First-principles data

PET-OMAD-S (machine-learned potential) predicts that SbAlNP (P3m1) (on the lattice of GaAlNP) (remark: without LO-TO splitting) has a maximum zone-center phonon frequency (no LO-TO splitting) of 706 cm^-1.

r2SCAN gives TeSe₃ (P4/mmm, #123) (-0.8% [001] uniaxial strain) a lowest q = 0 optical phonon frequency ν_opt (minus sign if imaginary) of 63.36 cm^-1.

SevenNet-0 (machine-learned potential) predicts that SnSi3C4 (R3m) (remark: without LO-TO splitting) has a maximum zone-center phonon frequency (no LO-TO splitting) of 866 cm^-1.

LDA predicts that HfMoTiN₃ (Imm2, #44) (biaxial ε_∥ = +3%, (001) plane) has an electronic density of states near the Fermi level (within about 0.2 eV) of 0.467 states/eV per atom.

AM05+U gives TiSi2O6 (C2) (-1.6% biaxial strain in the (001) plane) an atomic volume of 15.0 Å³/atom.

mBJ predicts that In2GaAlS5O (Cm) (-2.4% uniaxial strain along [010]) has a calculated lowest direct band-gap energy E_dir of 1.623 eV.

PBEsol predicts that LiCrTiO₄ (Imma, #74) (under biaxial strain of +2.4% in the (010) plane, other dimensions fixed) has a net spin moment of 0.00 μB/atom.

In experiments on NbSe2 (trigonal prismatic polymorph), the band gap is 0 eV (a metal, no gap). PBE+D3(BJ) gives 1T-NbSe₂ a calculated band gap E_g of 0.00 eV.

PBE predicts that ordered Cd₀.₅Zn₀.₅O (Cm, #8) (under biaxial strain of -4.5% in the (001) plane, other dimensions fixed) has a strain energy E_s of 46.80 meV per atom and an average in-plane stress (tensile positive) of -12.20 GPa.

PBE gives Ga₂Al₂NP₃ (Pm, #6) (remark: doubtful) a Debye temperature (elastic) of 465.2 K.

PBE+U gives Eu₂ReB₂ (Pnma, #62) a lattice parameter along the a axis of 7.055 Å, a lattice constant b of 5.552 Å and a c lattice constant of 11.06 Å.

PBE predicts that Ba2SrNiP3 (Cmce) has a net spin moment of 0.00 μB/atom.

LDA gives ordered In₀.₅Al₀.₅N (P3m1, #156) (under biaxial strain of +1.5% in the (0001) plane, other dimensions fixed) a strain energy E_s of 6.623 meV per atom and an average in-plane stress (tensile positive) of 5.584 GPa.

rev-vdW-DF2 predicts that a sheet of ZrSe2 (remark: doubtful: it includes the strain energy of another functional's geometry) has a ΔH_f of -1.27 eV per atom.

AM05 predicts that RuFe₃C₄ (R3, #146) has a calculated lowest direct band-gap energy E_dir of 0.464 eV.

r²SCAN+D3(BJ) predicts that HfZrTa₂Se₈ (P2/m, #10) (under biaxial strain of +4.5% in the (001) plane, other dimensions fixed) has an electronic density of states near the Fermi level (within about 0.4 eV) of 0.503 states/eV per atom, a strain energy E_s of 43.81 meV per atom and an average in-plane stress (tensile positive) of 6.023 GPa.

r2SCAN predicts that Cs2OsCl3Br3 (Fmm2) (remark: doubtful: it includes the strain energy of another functional's geometry) has a ΔH_f of -1.36 eV per atom.

PW91 predicts that ZrTi₂MoSi₈ (C222, #21) (-2.4% [001] uniaxial strain) has an electronic density of states near the Fermi level (within about 0.4 eV) of 0.354 states/eV per atom.

PW91 gives LaRhAs (I4₁md, #109) (-1.5% [110] uniaxial strain) a calculated band gap E_g of 0.00 eV.

GFN1-xTB (tight binding) gives ordered Si₀.₅Ge₀.₅ (Pmm2, #25) a calculated lowest direct band-gap energy E_dir of 0.249 eV.

Measurements on unstrained CoSi2 (Fm-3m) find a volume of 12.87 Å³/atom (diffraction). CHGNet 0.3.0 (machine-learned potential) predicts that fluorite-type CoSi₂ (+1.2% [111] uniaxial strain) has an atomic volume of 12.9 Å³/atom.

PBEsol gives NbMoN2 (P-3m1) (+1% biaxial strain in the (10-10) plane) a c lattice constant of 5.767 Å, a theoretical density of 8.768 g cm⁻³, a mean nearest-neighbour distance of 2.183 Å, a shortest Mo–neighbor distance in the first coordination shell of 2.174 Å, a distance from molybdenum to the furthest atom in its first coordination sphere of 2.179 Å and a lattice strain perpendicular to the (101̄0) planes of -0.705 %.

r²SCAN+rVV10 gives PAsO₄ (Pnma, #62) (biaxial ε_∥ = -1.6%, (001) plane) a calculated band gap E_g of 5.42 eV.

r2SCAN gives ScAlO3 (Cm) (-2.4% uniaxial strain along [100], other dimensions held) (remark: doubtful) an orientationally averaged effective hole mass (harmonic average) of 1.476 mₑ.

PBEsol gives HgCd₂Zn₂S₅ (R3m, #160) (biaxial ε_∥ = +1%, (0001) plane) an electron effective mass m* of 0.09 mₑ.

PBE gives CoPtCuNi (P4mm, #99) an atomic volume of 12.5 Å³/atom.

r2SCAN predicts that KLaSn2O6 (P4/mmm) has an atomic volume of 13.4 Å³/atom.

PBE0 gives ZrSi₂N₄ (Pm, #6) (uniaxial [100] strain of +2%, laterally clamped) a calculated lowest direct band-gap energy E_dir of 4.125 eV.

PBE+D3(BJ) gives LiBiBr4 (C2/m) a Voigt–Reuss–Hill shear modulus of 8.21 GPa, a Hill-averaged Young's modulus of 20.84 GPa and a Poisson's ratio (Voigt–Reuss–Hill average) of 0.269.

PBEsol predicts that CaZrMoO₆ (P312, #149) has an electron effective mass m* of 1.97 mₑ.

PBEsol predicts that SnAl₂GeO₆ (R3, #146) (biaxial ε_∥ = +2.4%, (0001) plane) has a lattice parameter along the a axis of 5.225 Å, a c lattice constant of 13.45 Å, a theoretical density of 5.345 g cm⁻³, a mean nearest-neighbour distance of 1.958 Å, a shortest Sn–neighbor distance in the first coordination shell of 2.331 Å and a distance from tin to the furthest atom in its first coordination sphere of 2.331 Å.

PBE predicts that TiNb3Ru4 (P4/mmm) has a calculated band gap E_g of 0.00 eV.